DFT results

crystal; space group; method; result; experiment
orthorhombic BeSiN2; -; revPBE; "length of lattice vector a 5.023 Å; unit-cell parameter b 5.803 Å; length of lattice vector c 4.723 Å"; a = 4.977, b = 5.747, c = 4.674 Å (diffraction, on the paper's own axes)
CdCl2; R-3m; DFT-PBEsol; "length of lattice vector a 3.819 Å; length of lattice vector c 18.755 Å"; a = 3.846 Å (CdCl2 type)